Computed values

1. BaNd2CuO5 (P4/mbm): r²SCAN+D4 formation energy from the elements -2.9 eV/atom
2. TlAsSe₂ (P2₁/c, monoclinic), on the r2SCAN+rVV10 structure: HSE06 (remark: it relaxed far from the starting structure) theoretical Eg^dir 1.47 eV
3. YFe₃ (R3̄m, rhombohedral): r2SCAN net magnetic moment μ 1.6 μB per atom [observed: saturation moment per atom 1.25 μB]
4. ferberite (FeWO₄): r2SCAN formation energy from the elements -2.1 eV/atom [observed: formation enthalpy -1155 kJ/mol (298 K)]
5. wolframite-type ZnWO₄: r²SCAN0 formation energy from the elements -2.1 eV/atom [observed: formation enthalpy -1273.8 kJ/mol (monoclinic, 298 K)]
6. Ce2O3 (P-3m1): PBE cell length a 3.835 angstrom, lattice constant c 6.075 angstrom [observed: a = 3.889, c = 6.054 Å (La2O3 type)]
7. Ge: r2SCAN cell volume per atom 23 Å³/atom [observed: volume 22.63 Å³/atom (298 K, diffraction)]
8. cubic Laves phase GdRh₂: r²SCAN+D3 cell length a 7.483 angstrom [observed: a = 7.47 Å (MgCu2 type, Rh-rich sample)]
9. α-quartz GeO₂: revPBE+D3 cell length a 4.974 angstrom, lattice constant c 5.727 angstrom [observed: a = 4.987, c = 5.652 Å (alpha-quartz type, 300 K, diffraction)]
10. AgTaO3 (R3c): revPBE formation energy from the elements -1.8 eV/atom
11. ErPO4 (I41/amd): B3LYP (remark: 4f levels left out) theoretical band gap 8.2 eV
12. orthorhombic ZnSiN₂: B3LYP cell length a 5.278 angstrom, unit-cell parameter b 6.310 angstrom, lattice constant c 5.059 angstrom [observed: a = 5.246, b = 6.28, c = 5.022 Å (powder XRD, on the paper's own axes)]
13. rock-salt RbBr: HSEsol bulk modulus B 14 GPa [observed: bulk modulus 13 GPa (NaCl structure, 298 K, adiabatic)]
14. CoGa₃ (P4₂/mnm, tetragonal): PBE0 cell volume per atom 15 Å³/atom [observed: volume 15.64 Å³/atom (diffraction)]
15. ZrSeS (P3m1, trigonal): LAK cell volume per atom 26 Å³/atom
16. pyrochlore Y₂Ti₂O₇: r2SCAN highest Γ phonon frequency (with NAC) 783 cm^-1
17. GdMnO3 (Pnma): r2SCAN vL 5.92 km s⁻¹, transverse sound velocity 3.13 km s⁻¹, Debye temperature 458 K [observed: Debye temperature 474 K (orthorhombic, 300 K)]
18. RuO2 (P42/mnm): r²SCAN+rVV10 cell length a 4.482 angstrom, lattice constant c 3.108 angstrom [observed: a = 4.51, c = 3.11 Å (tetragonal)]
19. SnP2S6 (R3): r²SCAN, corrected for spin-orbit coupling formation energy from the elements -0.4 eV/atom
20. MnWO₄ (P2/c, monoclinic): SCAN m_spin(Mn) 4.07 μB [observed: ordered moment 4.6 μB (for Mn, at a low temperature, by neutron powder diffraction, on a polycrystal)]
21. Cs2AgF4 (Cmce), on the r2SCAN structure: PBEsol with its own U and V m_spin(Ag) 0.54 μB
22. fluorite-type LuH₂: BLYP cell length a 5.069 angstrom [observed: a = 5.033 Å (fluorite type)]
23. Ni₂ZrAl (Fm3̄m, cubic): rev-vdW-DF2 cell volume per atom 14 Å³/atom
24. BaMnF4 (Cmc21): HSEsol elastic stiffness coefficient c33 74.3 GPa, elastic stiffness coefficient c44 22.3 GPa, elastic stiffness coefficient c66 23.2 GPa
25. AlTi₄N₃ MAX phase: OFR2 elastic stiffness coefficient c33 392 GPa, elastic stiffness coefficient c44 169 GPa, elastic stiffness coefficient c66 162 GPa
26. NaCrSi₂O₆ (C2/c, monoclinic): vdW-DF-cx elastic stiffness coefficient c33 270 GPa, elastic stiffness coefficient c44 65.4 GPa, elastic stiffness coefficient c66 97.8 GPa
27. cubic antiperovskite MgNi₃C: PBEsol formation energy from the elements -0.2 eV/atom
28. tetragonal TlSe (I4/mcm, tetragonal): r²SCAN+D4 cell length a 8.141 angstrom, lattice constant c 7.115 angstrom [observed: a = 8.04, c = 7.01 Å (TlSe type)]
29. monoclinic WO₂ (P2₁/c, monoclinic): BEEF-vdW m_spin(W) 0.00 μB
30. BeI₂ (I4₁/acd, tetragonal): LAK cell length a 12.536 angstrom, lattice constant c 21.485 angstrom [observed: a = 12.19, c = 21.325 Å (diffraction)]
31. Ni2In-type MnPtGa: rVV10 m_spin(Mn) 3.57 μB
32. AlB2-type ZrB₂: MS2 rigidity modulus μ of the isotropic aggregate 246 GPa, E_iso 554 GPa, isotropic Poisson ratio ν 0.128, elastic stiffness coefficient c11 597 GPa, elastic stiffness coefficient c12 54.9 GPa, elastic stiffness coefficient c13 126 GPa [observed: shear modulus 225 GPa (ceramic), Young's modulus 503 GPa (297 K), Poisson's ratio 0.11 (polycrystal), C11 568 GPa (hexagonal), C12 56.9 GPa (single crystal, 300 K), C13 120.5 GPa (single crystal, 300 K)]